At the DFT (PBEsol) level, Co4Cu3 in R-3m shows a volume of 10.8 Å³/atom. According to PET-OMat-S (machine-learned potential), Nb3Mn5Co3Zn in No. 156 (-0.75% uniaxial strain along [0001]) has a volume of 12.8 Å³/atom. At the DFT (PBEsol) level, ordered Mg0.25Cd0.25Zn0.5O in No. 119 shows a volume of 10.6 Å³/atom. At the r2SCAN meta-GGA level, NiCu4S5 in No. 82 shows a volume of 16.9 Å³/atom. At the DFT (PBEsol) level, CaLaZn in I4mm shows a volume of 29.0 Å³/atom. At the MACE-MPA-0 (machine-learned potential) level, Ti3V3MoNi in R-3 shows a volume of 14.4 Å³/atom. According to r2SCAN meta-GGA, AgZn2GaO4 in No. 121 (at 8 GPa) has a volume of 12.0 Å³/atom. According to r2SCAN meta-GGA, Fe7Ge in No. 139 has a volume of 11.9 Å³/atom. According to PET-OMat-S (machine-learned potential), BaYCu2Si2 in No. 164 has a volume of 21.7 Å³/atom. According to PET-OMat-S (machine-learned potential), LaCa6 in No. 148 has a volume of 41.0 Å³/atom. According to PET-OMat-S (machine-learned potential), Fe2Ni5Pd5 in No. 47 (Pmmm order with 33% unlike pairs) has a volume of 12.9 Å³/atom. According to r²SCAN+D3(BJ), C26H26S2 in P-1 (at 2 GPa) has a volume of 8.0 Å³/atom. As measured, C26H26S2 (P-1) at ambient pressure has a volume of 9.44 Å³/atom (120 K, diffraction). At the r2SCAN meta-GGA level, monoclinic AgCNS shows a volume of 17.8 Å³/atom. In the lab, AgCNS (C2/c) shows a volume of 18.00 Å³/atom (293 K, diffraction). At the DFT (PBEsol) level, AgInSnTe4 in No. 82 shows a volume of 32.9 Å³/atom. According to DFT (PBEsol), Sc4Bi3Se in No. 65 (Immm order with 42% unlike pairs) has a volume of 24.6 Å³/atom. At the MACE-MPA-0 (machine-learned potential) level, ordered Mg0.2Cd0.8O in No. 87 (-1% uniaxial strain along [100]) shows a volume of 12.8 Å³/atom. According to vdW-DF2, BiBr3 in P21/c (+1% uniaxial strain along [010]) has a volume of 36.9 Å³/atom. As measured, unstrained BiBr3 (C2/m) has a volume of 36.37 Å³/atom (diffraction). At the rev-vdW-DF2 level, NbW2S3Se3 in No. 156 shows a volume of 19.6 Å³/atom. At the HSE06 hybrid DFT level, L10 NiPt in P4/mmm (+1.2% biaxial strain in the (100) plane) shows a volume of 13.8 Å³/atom. According to r²SCAN+D3(BJ), Y2TaN3O in No. 71 (at 15 GPa) has a volume of 12.6 Å³/atom. At the DFT (PBEsol) level, SrPd5Ge2 in No. 71 (at 9 GPa) shows a volume of 16.4 Å³/atom. According to r2SCAN meta-GGA, CuCoSn4 in No. 97 has a volume of 19.2 Å³/atom. At the HSE06 hybrid DFT level, Al8Pb in No. 139 shows a volume of 18.3 Å³/atom. At the DFT (PBEsol) level, FeB-type MnB in Pnma (spins up-up-down-down) shows a volume of 8.0 Å³/atom. In the lab, MnB (Pnma) shows a volume of 8.59 Å³/atom (300 K, diffraction). At the MACE-MPA-0 (machine-learned potential) level, ordered FeSn1.25Si0.75 in No. 5 shows a volume of 19.0 Å³/atom. At the r2SCAN meta-GGA level, Li6PO5I in F-43m shows a volume of 11.4 Å³/atom. According to DFT (PBEsol), CrV3P4 in No. 6 (+2% biaxial strain in the (001) plane) has a volume of 13.0 Å³/atom. According to r²SCAN+D3(BJ), CuNCO in P21/m (+0.75% biaxial strain in the (001) plane) has a volume of 12.9 Å³/atom. At the DFT-LDA level, Heusler MnCo2Si in No. 225 (-1% biaxial strain in the (111) plane) shows a volume of 10.3 Å³/atom. When unstrained MnCo2Si (Fm-3m) is measured, the volume is 11.09 Å³/atom (diffraction). At the optB88-vdW level, L10 VRh (+1% uniaxial strain along [100]) shows a volume of 13.7 Å³/atom. As measured, unstrained VRh (P4/mmm) has a volume of 13.58 Å³/atom (diffraction). According to r2SCAN meta-GGA, ordered Al0.5In0.5B4P3Sb2 in No. 6 (-2% uniaxial strain along [010]) has a volume of 16.2 Å³/atom. At the rVV10 level, C5H6O2 in P21/c (at 1.5 GPa) (remark: doubtful: the cell isn't fully relaxed) shows a volume of 7.9 Å³/atom. Experimentally, C5H6O2 (P21/c) at ambient pressure has a volume of 9.14 Å³/atom (163 K, diffraction).